Calculated properties

At the MACE-MPA-0 (machine-learned potential) level, Cd3 Se1 Te2 (I-4m2) shows a bulk modulus of 35 GPa. At the PET-OMAD-S (machine-learned potential) level, ordered Mg0.75Zn0.25O (P4/mmm) (-1.5% uniaxial strain along [001]) shows a volume of 9.4 Å³/atom. According to PBE+U, Ba1 Cr2 O9 Ta2 (Cmc21) has a largest spin moment on one atom of 2.990 μB. At the PET-OMAD-S (machine-learned potential) level, Hf1 O4 Sn1 (Cmmm) (-1.2% uniaxial strain along [100]) shows a lowest optical phonon at the zone centre (negative if imaginary) of 58.27 cm⁻¹. At the DFT-PBE level, Pt3 Ru5 (Pmm2) shows a longest distance from Pt to its first shell of neighbours of 2.879 Å. At the DFT-PBE level, Ge1 Si5 (Imm2) shows a volume of 20.9 Å³/atom. According to HSE06@PBE, MgS (P63mc) (at 1.5 GPa) has a calculated smallest direct gap of 4.624 eV. At the DFT-PBEsol level, C54-titanium disilicide (-1% uniaxial strain along [010]) shows a lattice constant a of 4.773 Å, a lattice constant b of 8.110 Å, a lattice constant c of 8.512 Å, a density of 4.195 g/cm³, a mean distance to the nearest neighbour of 2.526 Å and a shortest distance from Si to its first shell of neighbours of 2.519 Å. Experimentally, TiSi2 (Fddd) has a = 4.8, b = 8.268, c = 8.552 Å (diffraction, on the paper's own axes). Experimentally, unstrained TiSi2 (Fddd) has a density of 4.07 g/cm³. According to TPSS, ordered Cd0.5Zn0.5S (P3m1) (on the lattice of CdZnSe2) has a hole mass (harmonic mean over directions) of 0.400 m_e. According to MACE-MPA-0 (machine-learned potential), Lu2 S4 Zn1 (Fd-3m) (remark: without LO-TO splitting) has a highest zone-center phonon frequency of 352 cm-1. At the HSE06@PBE level, ordered In0.5Ga0.5S (R3m) (on the lattice of InGaSe2) shows a calculated band gap of 1.11 eV. At the MACE-MPA-0 (machine-learned potential) level, Ba1 Li1 P1 (P-6m2) shows a volume of 25.9 Å³/atom. According to SevenNet-l3i5 (machine-learned potential), La1 S3 Sc1 (P3m1) (remark: doubtful: it relaxed to a cell whose proportions differ from the given one's by over 8%) has a lowest optical phonon at the zone centre (negative if imaginary) of 68.19 cm⁻¹. At the r2SCAN+rVV10 level, Nb1 Ru3 Ta2 (P4/mmm) shows a density of states within about 0.2 eV of the Fermi level of 0.691 states/eV per atom. At the DFT-PBEsol level, Ca1 F6 Sr2 (Immm) (+2.4% biaxial strain in the (001) plane) shows a lowest optical phonon at the zone centre (negative if imaginary) of 106.4 cm⁻¹ and a mean electronic relative permittivity of 2.283. According to PET-MAD-S 1.6 (machine-learned potential), HfTi8 (Amm2) (+2% biaxial strain in the (001) plane) has an energy relative to the unstrained cell of 9.126 meV/atom and a mean in-plane stress, positive in tension of 4.058 GPa. At the DFT-PBEsol level, ordered Ge1.5Si1.5N4 (Pm) shows a mean electron effective mass of 0.41 m_e. At the DFT-PBEsol level, Co1 Cu1 Ni1 (Imm2) (+3% biaxial strain in the (100) plane) shows a net magnetic moment of 0.76 μB/atom. According to DFT-PBE, LiLa2RuO6 (P21/c) (+1.5% biaxial strain in the (100) plane) (remark: not the ground state) has a lattice constant a of 5.546 Å, a lattice constant b of 5.864 Å, a lattice constant c of 9.759 Å, a density of 6.217 g/cm³, a mean distance to the nearest neighbour of 2.079 Å and a shortest distance from Ru to its first shell of neighbours of 1.973 Å. Measurements on LiLa2RuO6 (P21/c) find a = 5.556, b = 5.598 Å (powder, 300 K, neutron diffraction, on the paper's own axes). According to DFT-PBE, C6 Er3 V2 (P63/m) has a lattice constant a of 8.303 Å and a lattice constant c of 4.892 Å. At the DFT-r2SCAN level, PbSnC2 (P3m1) shows a formation energy of 1.04 eV/atom. According to GW (G0W0@PBE), O3-lithium cobalt dioxide (+0.5% uniaxial strain along [0001]) has a calculated smallest direct gap of 1.927 eV. According to MACE-MPA-0 (machine-learned potential), Ba2 Ca1 O9 Zr3 (Cmmm) has a volume of 15.1 Å³/atom. According to vdW-DF-cx, 1T-chromium diselenide (+3% biaxial strain in the (0001) plane, other dimensions held) has a density of states within about 0.2 eV of the Fermi level of 0.609 states/eV per atom, a mean Fermi velocity of 3.722 10⁵ m/s, a spin polarisation near the Fermi level of 64.29 % and a largest spin moment on one atom of 2.565 μB. According to DFT-PBE, Pb1 Se1 Sn1 Te1 (P4/mmm) has a lattice constant a of 4.482 Å, a lattice constant c of 6.303 Å, a density of 6.984 g/cm³, a mean distance to the nearest neighbour of 3.151 Å, a shortest distance from Te to its first shell of neighbours of 3.151 Å and a longest distance from Te to its first shell of neighbours of 3.169 Å. According to PET-OMAD-S (machine-learned potential), As2 Br1 Cl1 Hg2 Zn2 (P3m1) (remark: without LO-TO splitting) has a highest zone-center phonon frequency of 254 cm-1. According to MS2, cubic titanium(IV) oxide (Fm-3m) has a hole mass (harmonic mean over directions) of 0.566 m_e. In the lab, TiO2 (anatase, I41/amd) shows a hole mass of 0.8 m_e. According to DFT-r2SCAN, diopside (CaMgSi2O6) (C2/c) (+2% biaxial strain in the (001) plane, other dimensions held) has a mean electron effective mass of 0.45 m_e. According to DFT-r2SCAN, Lu1 Ni6 O8 Tl1 (Pm-3) has a calculated gap between filled and empty bands at the mesh's k-points, which can be wider than the band gap (0 if under 0.1 eV) of 0.00 eV. According to GFN1-xTB (tight binding), InGaN2 (Pmn21) (-1% uniaxial strain along [010]) has a volume of 14.8 Å³/atom. According to DFT-PBEsol, MoCo2Al (P4/mmm) has a volume of 12.2 Å³/atom. According to PW91, MgZnHf2O6 (R3) (-2.4% biaxial strain in the (0001) plane, other dimensions held) has a calculated band gap of 4.82 eV.